monoclinic Bi3FeMo2O12 by r2SCAN+U -> mean atomic volume 14 Å³ per atom
HgCr2S4 [Fd-3m] by DFT-PBE -> mean atomic volume 20 Å³ per atom
wurtzite CuH by DFT-PBE -> mean atomic volume 8 Å³ per atom; vs experimental value: volume 8.36 Å³/atom (diffraction)
CaGa2O4 [Pna2_1] by r2SCAN+rVV10 -> mean atomic volume 13 Å³ per atom; vs experimental value: volume 12.69 Å³/atom (diffraction)
α-Ti [P6_3/mmc] by DFT-PBEsol -> mean atomic volume 17 Å³ per atom; vs experimental value: volume 17.66 Å³/atom (diffraction)
alpha-B6O by r2SCAN0 -> mean atomic volume 7 Å³ per atom; vs experimental value: volume 7.37 Å³/atom (diffraction)
tongbaite (Cr3C2) by MACE-MPA-0 (a learned potential that was trained on PBE), at its own relaxed structure and not DFT's -> mean atomic volume 9 Å³ per atom; vs experimental value: volume 8.98 Å³/atom (diffraction)
LuSi [Cmcm] by r2SCAN0 -> mean atomic volume 20 Å³ per atom
Al [Fm-3m] by revPBE+D3 -> mean atomic volume 15 Å³ per atom; vs experimental value: volume 16.60 Å³/atom (diffraction)
La5Ge3 [P6_3/mcm] by PET-OMat (a learned potential that was trained on PBE), at its own relaxed structure and not DFT's -> mean atomic volume 31 Å³ per atom
ZrSi2 [Cmcm] by DFT-PBE -> mean atomic volume 17 Å³ per atom; vs experimental value: volume 16.79 Å³/atom (diffraction)
A15 Nb3Pb by OFR2 -> mean atomic volume 19 Å³ per atom; vs experimental value: volume 18.96 Å³/atom (diffraction)